Computed values

* BaF2 [P4/nmm], -1% uniaxial strain along [110]: HSE06+BSE binding energy of the lowest direct exciton 1.196 eV, energy of the lowest bright exciton 7.278 eV, refractive index at 589 nm with excitons 1.659 [observed: unstrained BaF2 (Fm-3m): refractive index 1.47 (transparent region)]
* LaYSi2O7 [#5], C2 order with 100% unlike pairs: HSE06+BSE (remark: doubtful) binding energy of the lowest direct exciton 0.879 eV, refractive index at 589 nm with excitons 1.819
* tetragonal urea (CH4N2O): G0W0+BSE binding energy of the lowest direct exciton 2.462 eV, energy of the lowest bright exciton 7.012 eV, refractive index at 589 nm with excitons 1.602 [observed: refractive index 1.484 (at 589 nm, in the basal plane, mineralogical optical data)]
* zirconia (ZrO2) [#29], -3% biaxial strain in the (010) plane: HSE06+BSE binding energy of the lowest direct exciton 0.552 eV, energy of the lowest bright exciton 5.301 eV, refractive index at 589 nm with excitons 2.349 [observed: unstrained ZrO2 (phase not stated): refractive index 2.1 (at 633 nm)]
* BeNa2GeS4 [I-4], on the lattice of BeAg2GeS4: HSE06+BSE binding energy of the lowest direct exciton 0.883 eV, energy of the lowest bright exciton 3.983 eV, onset of strong absorption (10 per μm) 3.900 eV, reflectance at 589 nm 15.40 %, refractive index at 589 nm 2.292
* C4H9N7 [#11], at 8 GPa: HSE06+BSE binding energy of the lowest direct exciton 1.616 eV, refractive index at 589 nm with excitons 1.895
* CaTeF6 [#71], on the lattice of SrTeF6: HSE06+BSE binding energy of the lowest direct exciton 2.145 eV, energy of the lowest bright exciton 3.519 eV, refractive index at 589 nm with excitons 1.689
* PbTa2O2F8 [#2], on the lattice of PbV2O2F8: HSE06+BSE binding energy of the lowest direct exciton 2.397 eV, refractive index at 589 nm with excitons 1.845